{"compound": "MnCr5O16", "space_group": "P-1", "method": "r2SCAN+U", "cell volume per atom [Å³ per atom]": 13.7}
{"compound": "Sr2UTe3", "space_group": "C2/m", "method": "DFT-PBE", "cell volume per atom [Å³ per atom]": 35.0}
{"compound": "Ra₂MnO₄", "space_group": "Fmm2, no. 42", "method": "DFT-HSE06", "cell volume per atom [Å³ per atom]": 16.0}
{"compound": "FeTiF₆", "space_group": "P1̄, no. 2", "method": "r2SCAN+U", "cell volume per atom [Å³ per atom]": 13.4}
{"compound": "LuCoAl2", "space_group": "Cmcm", "method": "DFT-r2SCAN", "cell volume per atom [Å³ per atom]": 16.7}
{"compound": "c-BP", "method": "DFT-PBE", "cell volume per atom [Å³ per atom]": 11.8, "experimental value": "volume 11.77 Å³/atom (diffraction)"}
{"compound": "Eu₂CuZnSn₂", "space_group": "P3m1, no. 156", "method": "DFT-r2SCAN", "cell volume per atom [Å³ per atom]": 24.8}
{"compound": "LiCrVF₆", "space_group": "P3̄1c, no. 163", "method": "DFT-HSE06", "cell volume per atom [Å³ per atom]": 10.7}
{"compound": "Li₄ZnF₆", "space_group": "C2/m, no. 12", "method": "DFT-r2SCAN", "cell volume per atom [Å³ per atom]": 9.3}
{"compound": "La2MgTiO6", "space_group": "R-3", "method": "DFT-r2SCAN", "cell volume per atom [Å³ per atom]": 12.1, "experimental value": "La2MgTiO6 (P21/c): volume 12.10 Å³/atom (diffraction)"}
{"compound": "KSbF₄", "space_group": "P4̄2₁m, no. 113", "method": "r2SCAN+rVV10", "cell volume per atom [Å³ per atom]": 18.0, "experimental value": "KSbF4 (Pmmn): volume 17.86 Å³/atom (diffraction)"}
{"compound": "RbLiHfF₆", "space_group": "F4̄3m, no. 216", "method": "DFT-PBE", "cell volume per atom [Å³ per atom]": 16.4}
{"compound": "rock-salt SrS", "space_group": "Fm-3m", "method": "r2SCAN+rVV10", "cell volume per atom [Å³ per atom]": 27.2, "experimental value": "volume 27.14 Å³/atom (diffraction)"}
{"compound": "LaBi₂O₄Cl", "space_group": "P4/mmm, no. 123", "system": "without spin polarization", "method": "r2SCAN+rVV10", "cell volume per atom [Å³ per atom]": 17.6}
{"compound": "Fe4ZrN5", "space_group": "I-4", "system": "no spin", "method": "DFT-r2SCAN", "cell volume per atom [Å³ per atom]": 10.2}
{"compound": "KLiS", "space_group": "P213", "method": "DFT-r2SCAN", "cell volume per atom [Å³ per atom]": 23.7}
{"compound": "Mn₂Co₃NiSi₂", "space_group": "R3m, no. 160", "method": "DFT-r2SCAN", "cell volume per atom [Å³ per atom]": 11.1}
{"compound": "LiHgSBr", "space_group": "Pmma, no. 51", "method": "DFT-PBE", "cell volume per atom [Å³ per atom]": 27.2}
{"compound": "Na2Cu4OSe2", "space_group": "I4/mmm", "method": "r2SCAN+rVV10", "cell volume per atom [Å³ per atom]": 16.1}
{"compound": "ThNi₂Si", "space_group": "Cmcm, no. 63", "method": "DFT-r2SCAN", "cell volume per atom [Å³ per atom]": 16.6}
{"compound": "B₂O₃", "space_group": "Fmm2, no. 42", "method": "DFT-r2SCAN", "cell volume per atom [Å³ per atom]": 10.3, "experimental value": "B2O3 (P3121): volume 9.05 Å³/atom (diffraction)"}
{"compound": "NaSiBO4", "space_group": "P63", "system": "no spin", "method": "DFT-r2SCAN", "cell volume per atom [Å³ per atom]": 10.2, "experimental value": "NaSiBO4 (P21/c): volume 10.20 Å³/atom (diffraction)"}
{"compound": "KNiCoTe2", "space_group": "I-4m2", "method": "r2SCAN+rVV10", "cell volume per atom [Å³ per atom]": 23.7}
{"compound": "YNi₂As₃", "space_group": "I4/mmm, no. 139", "method": "DFT-r2SCAN", "cell volume per atom [Å³ per atom]": 18.2}
{"compound": "CsBaCl₃", "space_group": "Pm3̄m, no. 221", "method": "r2SCAN0", "cell volume per atom [Å³ per atom]": 42.8}
{"compound": "CsBrCl₂", "space_group": "Pa3̄, no. 205", "method": "r2SCAN+rVV10", "cell volume per atom [Å³ per atom]": 36.5}
{"compound": "Sc3Cu3Sb4", "space_group": "I-43d", "method": "r2SCAN+rVV10", "cell volume per atom [Å³ per atom]": 19.7}
{"compound": "NbW₂B₆", "space_group": "P6/mmm, no. 191", "method": "DFT-r2SCAN", "cell volume per atom [Å³ per atom]": 8.9}
{"compound": "VF₃", "space_group": "R3̄c, no. 167", "method": "DFT-PBE", "cell volume per atom [Å³ per atom]": 13.6, "experimental value": "volume 12.95 Å³/atom (diffraction)"}
{"compound": "PSI₃", "space_group": "P2₁/m, no. 11", "method": "r2SCAN+D4", "cell volume per atom [Å³ per atom]": 37.9}
{"compound": "defect chalcopyrite HgGa₂S₄", "method": "DFT-r2SCAN", "cell volume per atom [Å³ per atom]": 22.9, "experimental value": "volume 22.21 Å³/atom (diffraction)"}
{"compound": "rock-salt ZrSe", "space_group": "Fm-3m", "system": "no spin", "method": "DFT-PBE", "cell volume per atom [Å³ per atom]": 20.6}